Simulation summary

r²SCAN gives IrPtPd2Ge4 [No. 6] a density of states N(E) averaged over approximately E_F ± 0.4 eV of 0.276 states/eV per atom, a Voigt–Reuss–Hill shear modulus of 67.09 GPa, a Hill Young's modulus E_H of 176.5 GPa, a formation energy referenced to the Pmn21 phases of IrPdGe2 and PtPdGe2 of -0.881 meV/atom, a ν_VRH of 0.316 and a longitudinal wave speed c_L in a polycrystal of 4.641 km s⁻¹.
HSE gives Al substituting for Pt in YbPtBi [F-43m] (1 in 16) (remark: doubtful: it includes the strain energy of another functional's geometry) a substitutional energy of 1.04 eV.
SevenNet-0 (machine-learned potential) gives Sc2NiAl4Si2 [No. 139] (remark: without LO-TO splitting) an ω_max(Γ) of 327 cm⁻¹.
r²SCAN predicts that a neutral Sc vacancy (next to 2 P, 1 S and 3 Se) in Sc4PSe2S [P2/m] (32-atom cell) has a density of states N(E) averaged over approximately E_F ± 0.4 eV of 0.409 states/eV per atom.
GGA-PBEsol gives B substituting for C (site 6 of 6) in Ge3Si5C6 [P1] (1 in 12) (remark: doubtful) a substitutional energy of -0.41 eV.
GGA-PBEsol gives the (11-20) surface of NiTe (nickel(II) telluride) [No. 160] (5.2 Å film) a vacuum work function of 4.56 eV.
GGA-PBEsol predicts that Sn2BO3Br [No. 150] has a V/N of 18.9 A^3/atom.
WC predicts that MnFe3Ni [I4mm] has a density of states N(E) averaged over approximately E_F ± 0.2 eV of 1.518 states/eV per atom, a spin polarization P close to the Fermi level of -27.41 % and a maximum atom-resolved spin moment of 2.575 μ_B.
HSE predicts that the K(La) defect in LaIr3Pt2 [No. 191] (1 in 6) has a density of states N(E) averaged over approximately E_F ± 0.4 eV of 0.562 states/eV per atom.
HSE gives the Vac(V)^{0} defect in VMo2 [No. 63] (36-atom cell) a density of states N(E) averaged over approximately E_F ± 0.4 eV of 0.538 states/eV per atom.
optB88-vdW gives a Fe4ZnGa(010) slab [No. 12] (4.0 Å film) a net spin moment of 1.71 Bohr magnetons per atom.
HSE predicts that Ir substituting for Sn in Cu2ZnSnS4 [I-4] (1 in 4) (remark: doubtful: the run may have ended in a false, metastable or unconverged electronic or spin state) has a computed largest spacing between adjacent energy levels near the Fermi level of 0.233 eV and a computed energy gap between occupied and unoccupied states of 0.000 eV.
MACE-MPA-0 (machine-learned potential) predicts that the Si(Ge) defect (site 4 of 4) in Sn5Ge7 [No. 3] (1 in 14) has a substitutional energy of 0.15 eV.
GGA-PBEsol gives the Mn(P) defect in AgCu2PS4 [No. 31] (1 in 4) a total spin magnetic moment of the cell of 2 μ_B and a maximum atom-resolved spin moment of 1.798 μ_B.
r²SCAN predicts that CsCdInP2 [C2/m] has a formation energy per atom of -0.41 eV/atom.
GGA-PBEsol predicts that YCo2Ni2Sn6 [No. 42] has a formation energy per atom of -0.34 eV/atom.
GGA-PBEsol predicts that a neutral Ge vacancy (site 2 of 3) in Y2Cu3GaGe4 [P-4m2] (30-atom cell) has a density of states N(E) averaged over approximately E_F ± 0.4 eV of 0.277 states/eV per atom.
HSE predicts that a TiTa2Nb6(001) slab [No. 12] (10.0 Å film) (remark: doubtful: it includes the strain energy of another functional's geometry) has a surface energy σ of 2.74 J/m².
PBEsol+SOC predicts that a MnRuIrGe(110) slab [No. 216] (4.2 Å film) has a net spin moment of 0.84 Bohr magnetons per atom.
HSE gives a Nb5Mn(101) slab [No. 123] (9.1 Å film) (remark: doubtful: it includes the strain energy of another functional's geometry) a surface energy σ of 2.69 J/m².
r²SCAN predicts that the Nb(Ti) defect in Ti2Ir6B [No. 225] (1 in 8) has a density of states N(E) averaged over approximately E_F ± 0.4 eV of 0.394 states/eV per atom.
HSE gives an YPt2Ge(10-10) slab [No. 194] (15.0 Å film) a computed E_g of 0.00 eV.
HSE gives the F(O) defect (next to 2 Ge) in YAlGeO5 [No. 55] (1 in 20) a computed largest spacing between adjacent energy levels near the Fermi level of 3.926 eV, a computed energy gap between occupied and unoccupied states of 0.642 eV, a total spin magnetic moment of the cell of 1 μ_B and a maximum atom-resolved spin moment of 0.147 μ_B.
r²SCAN predicts that the V(Nb)^{0} defect in ZrNbCo4 [No. 216] (24-atom cell) has an average outward movement of the atoms coordinating the defect site of -0.014 Å and a maximum atomic displacement in the host lattice of 0.523 Å.
HSE predicts that the H(N) defect (site 1 of 2) in Ta3CN2 [No. 187] (1 in 16) (remark: doubtful: it includes the strain energy of another functional's geometry) has a substitutional energy of 3.88 eV.
TASK gives Ru substituting for P in Ag3PSe4 [Pmn21] (1 in 4) a total spin magnetic moment of the cell of 1 μ_B and a maximum atom-resolved spin moment of 0.482 μ_B.
r²SCAN gives BaCuGa3 [I4mm] a lattice parameter a of 4.418 Å, a c-axis lattice parameter of 10.90 Å, a mass per unit volume of 6.396 g/cc, an average nearest-neighbor distance of 2.722 Å and a shortest interatomic distance of 2.537 Å.
rVV10 predicts that a sheet of GaS [C2/m] (1 layer) has an E_vac − E_CBM of 4.04 eV.
HISS+SOC predicts that a (100) surface slab of SrPdAuAs2 (about 9 Å thick (on the ordered crystal's own axes), with Ag for the outermost Au) has a computed E_g of 0.00 eV.
GGA-PBEsol predicts that a Ta2VRu5(100) slab [No. 55] (13.3 Å film) has a density of states N(E) averaged over approximately E_F ± 0.2 eV of 0.715 states/eV per atom.
Experimentally, Al2Ge2O7 (C2/c) has a volume of 11.39 Å³/atom (diffraction). TM gives Al2Ge2O7 [Fd-3m] a V/N of 9.3 A^3/atom.
mBEEF predicts that the V(Mg)^{0} defect in MgCd3Se4 [No. 156] (32-atom cell, from the pure elements) (remark: doubtful: it includes the strain energy of another functional's geometry) has an E_f of 5.10 eV.